Calculated properties

We ran HSE12s on a two-dimensional (2D) nanosheet of W2S3Te [C2/m, #12] (1 ML) and found that its calculated smallest direct gap is 1.976 eV.
When a (110)-oriented surface of B2CS [I-42d, #122] (film 5.8 angstroms in thickness) is calculated with DFT-HSE06, the calculated smallest direct gap is 2.184 eV.
When rock-salt PbPo is calculated with HSE12s, the calculated smallest direct gap is 0.623 eV.
We ran DFT-HSE06 on MgCd3SSe3 [Cm] and found that its calculated smallest direct gap is 2.013 eV and its hole mass (harmonic mean over directions) is 0.404 m_e.
We ran DFT-HSE06 on a (100)-oriented surface of LiZnPO4 [I-4, #82] (film 7.1 angstroms in thickness) and found that its calculated smallest direct gap is 5.824 eV.
We ran DFT-HSE06 on a (11-20)-oriented surface of GaAl3PSb3 [R3m, #160] (film 6.4 angstroms in thickness) and found that its calculated smallest direct gap is 0.738 eV.
When a sheet of CaTlSCl [R3m] (1 layer) is calculated with optB88-vdW, the calculated smallest direct gap is 3.228 eV.
When WMoSSe3 [P2/m, #10] is calculated with HSE06+D3, the calculated smallest direct gap is 1.753 eV.
We ran MS-B86bl on the (100) surface of SnSi3 [Pmmn] (6.0 Å film, hydrogen-capped) and found that its calculated smallest direct gap is 1.838 eV.
We ran DFT-HSE06 on a (10-10) surface slab of Rb2O (t ≈ 14 Å, outermost Rb atoms replaced with Na) and found that its calculated smallest direct gap is 1.144 eV.
We ran DFT-PBEsol on a (10-10)-oriented surface of CaAgBi [P63mc, #186] (film 12.5 angstroms in thickness) (remark: doubtful: the gap is so narrow that the bands may be crossed or inverted) and found that its calculated smallest direct gap is 0.025 eV.
When a two-dimensional (2D) nanosheet of HfSn4S9Se [Cm, #8] (2-layer) is calculated with HSEsol, the calculated smallest direct gap is 1.745 eV and the hole mass (harmonic mean over directions) is 0.307 m_e.
We ran DFT-HSE06 on a (010) film of SrYAuSe3 (about 8 Å thick (on the ordered crystal's own axes), with S for the outermost Se) and found that its calculated smallest direct gap is 2.941 eV.
We ran HISS on MgSnO2 [Pmm2, #25] and found that its calculated smallest direct gap is 2.946 eV.
When Sr2SeBr2 [R-3m, #166] is calculated with rVV10, the calculated smallest direct gap is 3.314 eV.
We ran DFT-PBEsol on a (110)-oriented surface of Rb2Pt3S4 [Fmmm, #69] (film 5.5 angstroms in thickness) and found that its calculated smallest direct gap is 0.395 eV.
We ran rVV10 on a two-dimensional (2D) nanosheet of Hf2SSe3 [P21/m, #11] (2-layer) and found that its calculated smallest direct gap is 0.677 eV. When bulk Hf2SSe3 (alloy, P-3m1) is measured, the band gap is 1.35 eV (300 K, optical absorption edge).
When a (100)-oriented surface of HfO2 [C2/m, #12] (film 5.2 angstroms in thickness) is calculated with DFT-HSE06, the calculated smallest direct gap is 5.576 eV. Experimentally, bulk HfO2 (monoclinic, P21/c) has a smallest direct gap of 5.61 eV (powder, 300 K, diffuse reflectance).
We ran HISS+SOC on the (100) surface of Ag2SnS2Se [Cmc21] (12.2 Å film) and found that its calculated smallest direct gap is 2.274 eV.
We ran DFT-r2SCAN on InGa4AlSb6 [Cm, #8] and found that its calculated smallest direct gap is 0.577 eV.
We ran DFT-HSE06 on a (010)-oriented surface of Li2TlCl3 [Immm, #71] (film 7.7 angstroms in thickness) and found that its calculated smallest direct gap is 4.446 eV.
When a (100)-oriented surface of AgHg2AlS4 [I-42m, #121] (film 8.6 angstroms in thickness) is calculated with DFT-r2SCAN, the calculated smallest direct gap is 1.891 eV.
When a (10-11)-oriented surface of Sn2Se3 [R-3c, #167] (film 5.8 angstroms in thickness) is calculated with DFT-r2SCAN, the calculated smallest direct gap is 0.795 eV.
When LiBaBi [P63/mmc] is calculated with sX-LDA, the calculated smallest direct gap is 0.783 eV.